We ran GW (G0W0 from PBEsol) on Al4PAs3 [Amm2] and found that its calculated E_g is 1.90 eV.
When BiSmCuO4 [I4mm] is calculated with MACE-MPA-0 (machine-learned potential) (remark: without LO-TO splitting), the highest Γ-point phonon frequency is 460 cm-1.
We ran MACE-MPA-0+D3(BJ) (machine-learned potential) on trigonal tellurium (biaxially strained by +2% in the (0001) plane) (remark: doubtful: it relaxed to a cell whose proportions differ from the given one's by over 8%; without LO-TO splitting) and found that its highest Γ-point phonon frequency is 95 cm-1. When unstrained Te (trigonal, P3121) is measured, the highest zone-centre phonon is 140 cm⁻¹ (300 K, Raman scattering).
When SiGe3O8 [Pmm2] is calculated with HSE06@PBE, the calculated E_g is 3.89 eV.
We ran PBE+D3(BJ) on GeBi2I2 [R-3m] (+1.2% biaxial strain in the (0001) plane) and found that its strain along the (0001) plane normal is -0.961 %.
We ran MACE-MPA-0 (machine-learned potential) on Mg2BeZnTe4 [R3m] (remark: without LO-TO splitting) and found that its highest Γ-point phonon frequency is 478 cm-1.
We ran MACE-MPA-0 (machine-learned potential) on Ca2LaCP [P4mm] (at 6 GPa) and found that its V/N is 21.9 Å³/atom.
When Al5PAs4 [R3m] is calculated with TPSS, the calculated E_g is 1.50 eV.